DFT results

Task: estimate the r²SCAN result for Al3Cu2AgZrSc2 (Amm2).
Answer: electron-phonon coupling constant λ 0.424 and electrons' mean free path at 300 K 4.583 nm

Task: estimate the PBEsol result for Al3InP2As2 (Cm).
Answer: energy of formation -0.4 eV per atom

Q: What does MACE-MPA-0 (machine-learned potential) give for Li4NaNBr2 (R-3m)?
A: The shear modulus (Hill average) is 24.57 GPa, the Young's modulus (Hill average) is 60.06 GPa, the elastic constant C11 is 73.05 GPa, the elastic constant C12 is 27.55 GPa, the elastic constant C13 is 13.18 GPa and the elastic constant C33 is 71.80 GPa.

Task: estimate the HSE06 result for InBN2 (P-4m2) (+1.5% biaxial strain in the (110) plane, other dimensions held).
Answer: calculated band gap 1.8 eV

Q: What does r²SCAN give for TaIrSi (F-43m)?
A: The volume is 17 Å³ per atom.
Measurements on TaIrSi (Pnma) find a volume of 14.64 Å³/atom (diffraction).

Q: What does PBEsol give for TiTaNb2 (F-43m)?
A: The elastic Debye temperature is 242.7 K.

Task: estimate the PBEsol result for Ti3O (R-3c) (with the lattice vectors of Zr3O).
Answer: density of states within about 0.2 eV of the Fermi level 0.805 states/eV per atom

Task: estimate the HISS result for W2RuCu (Cmmm).
Answer: calculated band gap 0.0 eV

Task: estimate the HSE06 result for Cd3In3P3Se2S (Cm).
Answer: mean distance from S to its 4 nearest neighbours 2.567 Å and mean distance from Se to its 4 nearest neighbours 2.661 Å

Task: estimate the PBEsol result for EuSn2 (P-3m1).
Answer: volume 29 Å³ per atom

Task: estimate the SOGGA11 result for ordered Sc0.5Ga0.5N (P4/nmm).
Answer: volume 11 Å³ per atom

Task: estimate the r²SCAN result for zincblende CdTe (F-43m).
Answer: volume 35 Å³ per atom
In experiments on it, the volume is 34.01 Å³/atom (diffraction).

Q: What does GW (G0W0 from r2SCAN) give for ordered Hf0.2Ti0.8S2 (C2/m) ((001) biaxial strain, ε∥ = +1.6%, ε⊥ = 0)?
A: The calculated band gap is 1.2 eV.

Q: What does r²SCAN give for BeHg2Zn2Se5 (I-4m2) (-2.4% uniaxial strain along [100])?
A: The lowest optical phonon at the zone centre (negative if imaginary) is 20.48 cm⁻¹.

Task: estimate the r²SCAN result for ferroelectric NbLiO3 (R3c) ((0001) biaxial strain, ε∥ = +2%, ε⊥ = 0).
Answer: energy relative to the unstrained cell 6.614 meV/atom and mean in-plane stress, positive in tension 4.726 GPa

Task: estimate the LDA result for cinnabar (HgS) (P3221) (+1.5% shear strain between [0001] and [1-100]).
Answer: lowest optical phonon at the zone centre (negative if imaginary) 40.83 cm⁻¹

Task: estimate the rev-vdW-DF2 result for PdFe4Ta (F-43m).
Answer: volume 12 Å³ per atom

Task: estimate the HSE06 result for cubic AlPt3 (-3.6% equibiaxial strain in (001)).
Answer: lowest optical phonon at the zone centre (negative if imaginary) 104.0 cm⁻¹

Q: What does MS1 give for Bi2LaLi3 (P-3m1)?
A: The volume is 24 Å³ per atom.
In the lab, it shows a volume of 24.06 Å³/atom (200 K, diffraction).

Task: estimate the rMS-RPBEl result for ordered AlAs0.25Sb0.75 (Pmm2).
Answer: mean electron mass 0.19 electron masses

Q: What does rVV10 give for InAgAu2Sb (P3m1)?
A: The volume is 24 Å³ per atom.

Task: estimate the rev-vdW-DF2 result for Pt2TiLaGe2 (P-3m1).
Answer: density of states within about 0.2 eV of the Fermi level 0.682 states/eV per atom

Q: What does DD-r2SCANH give for CaBiF5 (C2/c)?
A: The calculated band gap is 7.9 eV.

Q: What does PBEsol give for LiAsN2 (I-42d)?
A: The hole mass (harmonic mean over directions) is 1.480 m_e, the shear modulus (Hill average) is 64.94 GPa, the Young's modulus (Hill average) is 162.1 GPa, the elastic constant C11 is 184.8 GPa and the elastic constant C12 is 35.02 GPa.